A film with its surfaces parallel to the (010) planes of NiSi2P3 (about 11 Å thick, orientation given in the ordered crystal's axes, with arsenic in place of the outermost phosphorus) was studied in r²SCAN, where its work function equals 5.39 eV.
Pt_{Rh} in ThCr2Si2-type BaRh2As2 (I4/mmm) (10% Pt substitution) was studied in r²SCAN, where its density of states within about 0.4 eV of the Fermi level equals 0.670 states/eV per atom.
orthorhombic WSiGe (Cmmm) was studied in RPBE, where its density of states within about 0.2 eV of the Fermi level equals 0.144 states/eV per atom.
Neutral Va_{Cs} in vacancy-ordered double perovskite Cs2PtCl6 (Fm-3m) (36 atoms/cell) was studied in PBEsol, where its mean outward shift of the defect site's first shell of neighbours equals 0.035 Å and its largest shift of a host atom equals 0.043 Å.
In the lab, Fe2As (P4/nmm) shows a volume of 13.10 Å³/atom (diffraction). Fe2As (P4/nmm) was studied in PET-OMat-S (machine-learned potential), where its volume equals 13.4 Å³/atom.
I_{Se} (next to 2 Sn and 1 Ti) in a sheet of ZrTiSnSe6 (8.33% I substitution) was studied in PBEsol, where its height between the outermost atoms equals 3.555 Å, its mean distance from the doped site to its 3 nearest neighbours equals 3.008 Å and its change in area per atom equals 1.457 %.
Neutral Al_{Ca} in orthorhombic BaCaAl4 (Pmmm) (24-site supercell, all Δμ = 0 relative to the elemental phases) was studied in PET-MAD-S 1.6 (machine-learned potential), where its formation energy equals 2.46 eV.
Within r²SCAN, the (001) surface of C54 TiSi2 (Fddd) (10.6 Å film) (remark: doubtful: it includes the strain energy of another functional's geometry) is found to have a surface energy of 1.99 J/m2.
The (010) surface of BaN2 (C2/c) (4.4 Å film) was studied in PBEsol, where its density of states within about 0.2 eV of the Fermi level equals 0.547 states/eV per atom.
Within SevenNet-0 (machine-learned potential), trigonal Sn3SeTe2 (P-3m1) is found to have a formation energy of -0.36 eV/atom.
A free-standing 2D crystal of rhombohedral ScGeSbTe4 (R3m) (thickness of 2 layers) was studied in rSCAN (remark: doubtful), where its electron affinity equals 4.56 eV.
Cd3HgSeS3 (Pm) was studied in PBE, where its mean distance from Se to its 4 nearest neighbours equals 2.660 Å and its mean distance from S to its 4 nearest neighbours equals 2.582 Å.
Neutral Va_{Sn} (site 1 of 3) in trigonal Sn3Ge5 (P3m1) (32 atoms/cell) was studied in PBEsol, where its largest spin moment on one atom equals 0.000 μB.
The (11-20) surface of LaY2 (P-6m2) (3.6 Å film) was studied in PET-OMat-S (machine-learned potential), where its surface energy equals 0.96 J/m2.
rhombohedral BiTiO3 (R-3c) was studied in PBE, where its formation energy equals -2.08 eV/atom.
Within r²SCAN, orthorhombic Na2PdAuPb2 (F222) is found to have a density of states within about 0.4 eV of the Fermi level of 0.311 states/eV per atom and an energy of mixing from NaAuPb and NaPdPb in the Fmmm structure of -10.03 meV/atom.
Within PBE, Si_{Sb} in cubic Ta3Sb (Pm-3n) (1 of 8 replaced) is found to have a substitution energy of -0.62 eV.
Within PET-MAD-S 1.6 (machine-learned potential), rhombohedral PdCuSn2 (R3) is found to have a bulk modulus of 90 GPa.
S_{As} (next to 4 Al) in monoclinic InGaAl4As6 (P2) (1 of 12 replaced) was studied in PBE0 (remark: doubtful), where its net spin moment of the cell equals 0.000 μB and its largest spin moment on one atom equals 0.000 μB.
Within PBE, a rhombohedral GaAl4As5(11-20) slab (R3m) (8.1-Å-thick slab) is found to have a theoretical band gap of 1.13 eV.
Experimentally, HfV2 (Fd-3m) has a = 7.388 Å (polycrystal, powder X-ray diffraction). C15 HfV2 was studied in PBE, where its lattice constant a equals 7.317 Å.
a monoclinic GeSiAs2O(010) slab (Cc) (12.7-Å-thick slab) was studied in AM05, where its electron affinity equals 4.21 eV.
A (111) film of CoSi2 (about 12 Å thick) was studied in WC, where its theoretical band gap equals 0.00 eV.
Na3I2Cl (C2/c) was studied in SevenNet-0 (machine-learned potential), where its bulk modulus equals 16 GPa.